Crystal, Symmetry, System, observed, Theory, Remark, Result
CaAl2S4, P-42m, -, -, LDA (VWN), doubtful, hole effective mass (harmonic mean over directions) 1.126 m_0
NbSe2H, R3m, -, -, PBEsol+DMFT, -, largest long-lived d-shell local moment in the paramagnetic state 0.046 Bohr magnetons; highest instantaneous on-site magnetic moment of the d electrons 1.663 Bohr magnetons
Ta2GeC, P63/mmc, -, -, MACE-MPA-0 (machine-learned potential), -, lowest ω_opt(Γ) (< 0 if imaginary) 60.91 cm^-1
Zn4SSe2Te, Pmm2, -, -, DFT (PBEsol), -, E_form -0.61 eV/atom
ScNbO4, Cmc21, "+2.4% biaxial strain in the (001) plane, other dimensions held", "unstrained ScNbO4 (monoclinic wolframite-type, P2/c): band gap 4.8 eV (powder, UV-vis diffuse reflectance)", AM05, -, calculated band gap 2.65 eV
hcp Ru, P63/mmc, +2% uniaxial strain along [1-100], -, DFT (r2SCAN), without LO-TO splitting, highest optical phonon frequency at Γ 260 cm^-1
Y3Sc2GaN6, Cmmm, -, -, DFT (r2SCAN), -, bulk elastic modulus 180 GPa
CeTaSbO, P4/nmm, -, -, SevenNet-l3i5 (machine-learned potential), -, Hill-averaged shear modulus G_H 25.99 GPa; VRH Young's modulus 71.21 GPa; elastic stiffness constant C11 144.6 GPa; elastic stiffness constant C12 136.8 GPa; elastic stiffness constant C13 83.43 GPa; elastic stiffness constant C33 75.86 GPa